| Compound | Symmetry | System | Method | Result | experiment |
|---|---|---|---|---|---|
| NaCaLaBr6 | P3 | on the lattice of NaPbLaBr6 | MACE-MPA-0 (machine-learned potential) | elastic modulus C44 14.21 GPa; Hill-averaged Poisson ratio 0.339; aggregate compressional wave velocity V_P 3.054 km s⁻¹; transverse wave speed c_T in a polycrystalline solid 1.508 km s⁻¹; Debye temperature (elastic) 162.8 K | - |
| SrMgS2 | No. 59 | - | TASK | hole eff. mass (directional harmonic avg.) 0.791 m_e | - |
| TiNb3S4Se4 | P3m1 | - | HSE06+D3(BJ) | V/N 19.5 Å^3/atom | - |
| Ni4AgPdSn8 | C2/m | - | r²SCAN+rVV10 | V/N 19.2 Å^3/atom | - |
| Ag3In2Sn2 | I4mm | +2% biaxial strain in the (001) plane | SCAN | electronic DOS in a window of about ±0.2 eV centered on the Fermi energy 0.317 states/eV per atom | - |
| Ba2DyBiO6 | No. 225 | under 4 GPa | r²SCAN | V/N 15.6 Å^3/atom | Ba2DyBiO6 (Fm-3m) at ambient pressure: volume = 15.81 Å³/atom (diffraction) |
| SrZnGeSe4 | Ama2 | - | GLLB-SC | effective mass of electrons 0.45 m_e | - |
| In3GaN2As2 | Pmm2 | - | GGA-PBEsol | enthalpy of formation 0.04 eV atom⁻¹ | - |
| Ba2InSbP | No. 11 | - | GGA-PBEsol | V/N 34.5 Å^3/atom | - |
| Li2HgSnS2Te2 | No. 1 | - | HSE | theoretical band gap E_g 1.55 eV | - |
| Pb2GeO4 | No. 139 | lattice fixed to that of Ca2GeO4 | DD-RSH-CAM | theoretical band gap E_g 3.10 eV | - |
| DyCuPb | P63mc | - | r²SCAN | magnetic moment per atom 1.63 Bohr magnetons per atom | - |
| ZrPt2S4Se2 | P3m1 | - | HSE | strong-absorption onset (α = 10 μm⁻¹) 1.876 eV; reflectance R at λ = 589 nm 46.31 %; n(589 nm) 5.040; k (589 nm) 1.035; n(193 nm) 2.297; k (193 nm) 1.623 | - |
| Ti2Cu2Co2ZnAl | No. 115 | - | GGA-PBEsol | elastic modulus C33 211.4 GPa; elastic modulus C44 97.32 GPa; Hill-averaged Poisson ratio 0.341; aggregate compressional wave velocity V_P 5.935 km s⁻¹; transverse wave speed c_T in a polycrystalline solid 2.917 km s⁻¹; Debye temperature (elastic) 420.6 K | - |
| NiPtIr12 | No. 2 | lattice fixed to that of NiPtCu12 | GGA-PBEsol | electronic DOS in a window of about ±0.4 eV centered on the Fermi energy 0.781 states/eV per atom | - |
| MgZnZr2P4O16 | No. 12 | - | SevenNet-0 (machine-learned potential) | bulk modulus 58 GPa | - |